DFT results

Within DFT-HSE06, the (112̄0) surface of AgAuPdSn (space group No. 156) (9.2 Å thick layer) is found to have a density of states within about 0.2 eV of the Fermi level of 0.286 states/eV per atom. Within DFT (LDA), the (100) surface of SrAc2S2H4 (space group I4/mmm) (8.3 Å film) is found to have a calculated smallest direct gap of 1.436 eV. Within HISS, a nanosheet of Nb₂Se₃ (space group No. 156) (2-layer slab) is found to have a calculated band gap of 0.00 eV. In experiments on bulk Nb2Se3 (P21/m), the band gap is 0 eV (a metal, no gap). In substituting for Sn in SnGe9Si2 (space group P-4m2) (1 in 4) was studied in SCAN+rVV10 (remark: doubtful: it includes the strain energy of another functional's geometry), where its substitution energy equals 0.06 eV. Within DFT (LDA), La3LuO6 (space group R-3) is found to have a calculated widest gap near the Fermi level of 3.536 eV and a calculated gap between filled and empty levels of 3.536 eV. Within DFT (LDA), CsRb3Pd2H4 (space group Amm2) (remark: doubtful) is found to have a hole mass (harmonic mean over directions) of 2.502 m_e. Within HSE06+D3(BJ), HfSSe (space group No. 12) is found to have a mean electron mass of 0.54 m_e. Within SOGGA, substitutional Zn on the Ag site (3-fold site) in Ag₂BiO₃ (space group No. 34) (1 out of 8) (remark: doubtful: the moment doesn't fit the electron count, so bands are partly filled on this k-mesh) is found to have a net spin moment of the cell of 0.623 μB and a largest spin moment on one atom of 0.084 μB. Within rVV10, WMoSSe3 (space group P21/m) (remark: doubtful) is found to have a mean electron mass of 0.80 m_e. A neutral Na vacancy (site 2 of 3) in Na3MoO3F3 (space group R3) (30-atom cell) was studied in DFT-PBEsol, where its calculated widest gap near the Fermi level equals 3.954 eV and its calculated gap between filled and empty levels equals 0.000 eV. A neutral Mn-on-As antisite in CaMn2NAs (space group Cmcm) (30-atom cell) was studied in DFT (LDA) (remark: doubtful: the moment doesn't fit the electron count, so bands are partly filled on this k-mesh), where its net spin moment of the cell equals 5.428 μB and its largest spin moment on one atom equals 3.556 μB. The (110) surface of PtPdTe₄ (space group No. 12) (7.9 Å thick layer) was studied in DFT-HSE06, where its work function equals 4.85 eV. Substitutional Ga on the Al site (4-fold site) in La₂PdAl₂ (space group No. 12) (1 out of 12) was studied in MS-B86bl, where its density of states within about 0.4 eV of the Fermi level equals 0.779 states/eV per atom. The (110) surface of Sr₅Ca₂ (space group No. 12) (10.6 Å thick layer) was studied in r2SCAN+D4, where its work function equals 2.62 eV. Substitutional Pd on the Hf site in AlB2-type hafnium diboride (1 out of 8) was studied in DFT-HSE06 (remark: doubtful: it includes the strain energy of another functional's geometry), where its substitution energy equals 5.03 eV. The (11-20) surface of Ti6GaC (space group R-3) (11.6 Å film) was studied in DFT (LDA) (remark: doubtful: it includes the strain energy of another functional's geometry), where its surface energy equals 2.27 J/m2. K₄In₃GaS₈ (space group No. 1) was studied in WC, where its calculated band gap equals 2.23 eV. Substitutional Bi on the Sc site (6-fold site) in Sc₇CBr₁₂ (space group No. 146) (dopant: Bi, 7.14%) was studied in DFT-PBEsol (remark: doubtful: a missing or small moment may come from starting with too little spin, or none), where its density of states within about 0.4 eV of the Fermi level equals 0.410 states/eV per atom. Within sX-LDA, a nanosheet of MgSn₇O₈ (space group No. 38) (layer number N = 1) is found to have a calculated band gap of 3.12 eV. Within BEEF-vdW, a neutral Ge self-interstitial in Cd₄SnGeO₈ (space group No. 12) (supercell of 28 atoms) is found to have a calculated widest gap near the Fermi level of 0.586 eV and a calculated gap between filled and empty levels of 0.586 eV. A neutral vacancy on the Sr sublattice in Sr₂RhCoSi₂ (space group No. 115) (24-atom supercell, elemental reference states) was studied in vdW-DF (remark: doubtful: it includes the strain energy of another functional's geometry), where its defect formation energy equals 2.51 eV. Within MACE-MPA-0 (machine-learned potential), HfAl₂Ga (space group No. 22) is found to have an energy of mixing from HfGa3 and HfAl3 in the I4/mmm structure of 5.241 meV/atom. Substitutional S on the N site in Ti₄MoC₄N (space group No. 166) (1 out of 4) was studied in r2SCAN+D3(BJ)-ATM, where its substitution energy equals 2.37 eV. InGa₅TeSe₅ (space group No. 8) was studied in rVV10 (remark: without LO-TO splitting), where its top optical phonon equals 275 cm-1. A neutral N interstitial in Pt2Pd3Cu (space group P4/mmm) (54-atom cell) was studied in DFT-HSE06, where its density of states within about 0.4 eV of the Fermi level equals 0.798 states/eV per atom. A neutral vacancy on the Al sublattice in LaInAl (space group No. 62) (supercell of 24 atoms) was studied in DFT-HSE06, where its density of states within about 0.4 eV of the Fermi level equals 0.571 states/eV per atom. Within DFT-r2SCAN, the (11-20) surface of MoNiCu (space group P-6m2) (6.1 Å film) is found to have a surface energy of 2.70 J/m2. A neutral vacancy on the Pb sublattice in lead hafnium oxide (PbHfO₃) (space group No. 46) (30-atom supercell, elemental reference states) was studied in SevenNet-l3i5 (machine-learned potential), where its defect formation energy equals 3.15 eV. As substituting for P (3-fold site) in RhNiP (space group P31m) (1 in 9) was studied in PET-OMAD-S (machine-learned potential), where its substitution energy equals 0.79 eV. Within rev-vdW-DF2, substitutional Ni on the Co site in WCo (space group No. 194) (1 out of 18) (remark: doubtful: it includes the strain energy of another functional's geometry) is found to have a substitution energy of 0.14 eV. Within DFT-r2SCAN, substitutional Pb on the Sn site in TiPt₆Sn (space group No. 123) (1 out of 4) is found to have a substitution energy of 1.05 eV. Within DFT-HSE06, substitutional Ba on the Cs site in caesium diuranate (Cs₂U₂O₇) (space group No. 12) (dopant: Ba, 25%) is found to have a calculated widest gap near the Fermi level of 1.720 eV, a calculated gap between filled and empty levels of 1.002 eV, a net spin moment of the cell of 1 μB and a largest spin moment on one atom of 1.024 μB.